Simulation summary

ordered CuGe0.5Sn1.5O3 [Cm] by r2SCAN meta-GGA -> E_f -1.15 eV/atom
ordered Mg0.25Zn0.75Pt [I4/mmm] by HLE17 -> N(E) within ~0.2 eV of EF 0.192 states/eV per atom
Zr3Ru3Si2Ge [P-62c] by BEEF-vdW (remark: doubtful: it includes the strain energy of another functional's geometry) -> E − E(P-62m order, 50% unlike pairs) -47.69 meV/atom
Ca3Cu2O5 [Immm], +1% biaxial strain in the (010) plane by r2SCAN meta-GGA -> longest O bond length in the first coordination shell 1.961 Å, (010) out-of-plane strain -0.566 %
BeSc2SiN4 [I-42m], on the lattice of BeAl2SiN4 by HSE06 hybrid DFT -> computed direct band gap 3.572 eV, elastic tensor component C11 349.3 GPa, elastic tensor component C12 320.8 GPa, elastic tensor component C13 324.1 GPa, elastic tensor component C33 382.2 GPa, elastic tensor component C44 -62.84 GPa
LaYO3 [R-3], +0.75% biaxial strain in the (11-20) plane by HSE06 hybrid DFT -> computed direct band gap 5.936 eV, E_strained − E_unstrained 1.020 meV/atom, average of the two in-plane principal stresses (tension taken as positive) 1.340 GPa
ordered Mg2Si0.5Ge0.5O4 [F-43m], -1.5% biaxial strain in the (001) plane by HSE06+BSE -> refractive index at 589 nm including excitonic effects 1.778
V2CoIrSi2 [P-4m2], +2% uniaxial strain along [110], other dimensions held by B1WC -> computed direct band gap 1.263 eV
FeTlO3 [R-3], +1.5% shear strain between [1-100] and [11-20] by HSE06 hybrid DFT -> computed band-gap energy 0.00 eV
Cd2Zn5Te7 [R3m], +0.5% biaxial strain in the (0001) plane by HSE06 hybrid DFT -> computed band-gap energy 1.78 eV
α-lead monoxide, -1% uniaxial strain along [100] by rVV10 -> me* 0.30 m_0
Ba2ScBiO2Te3 [Cm] by DFT (PBEsol) -> E_f -1.81 eV/atom
BaCo2Si [P6_3/mmc] by HSE12 -> computed band-gap energy 0.00 eV
ordered Sc0.2Al0.4Ga0.4N [Imm2] by DFT (PBEsol) -> mean atomic volume 11.5 Å^3/atom
C6H10N22O4 [P-1], at 3 GPa by rVV10 -> mean atomic volume 8.7 Å^3/atom; vs experimental value: C6H10N22O4 (P-1) at ambient pressure: volume = 10.11 Å³/atom (173 K, diffraction)
LiCuZnHfS4 [P222], +2% uniaxial strain along [010], other dimensions held by r2SCAN0 -> computed band-gap energy 3.44 eV
ordered AuAl0.5In0.5O2 [R-3m] by DFT (PBEsol) (remark: without LO-TO splitting) -> ω_max(Γ) 692 cm⁻¹
InGaAlAs3 [P3m1] by GW (G0W0 from PBE) -> computed direct band gap 0.829 eV
RePd6Au2 [C2/m], +1% biaxial strain in the (010) plane by r2SCAN meta-GGA -> reflectivity at 589 nm 68.69 %, n at 589 nm 2.896, imaginary part of the refractive index at 589 nm 4.671, n at 193 nm 1.078, imaginary part of the refractive index at 193 nm 1.702
CdAs2 (cadmium diarsenide) [I4_122], -1% biaxial strain in the (110) plane by DFT-LDA -> mean atomic volume 23.4 Å^3/atom
In2Si2S5O [Cm] by r2SCAN+D3(BJ)-ATM -> E_f -0.94 eV/atom
CoPd5 [P-6m2], +1.6% biaxial strain in the (0001) plane, other dimensions held by EAM (force field) -> E_strained − E_unstrained 9.938 meV/atom, average of the two in-plane principal stresses (tension taken as positive) 6.619 GPa
MnNi5Al [P4/mmm] by SevenNet-l3i5 (machine-learned potential) (remark: not the ground state) -> E_f -0.16 eV/atom
Sc2ZnSnN4 [Pm] by DFT-LDA -> mh* (harmonic average over directions) 1.585 m_0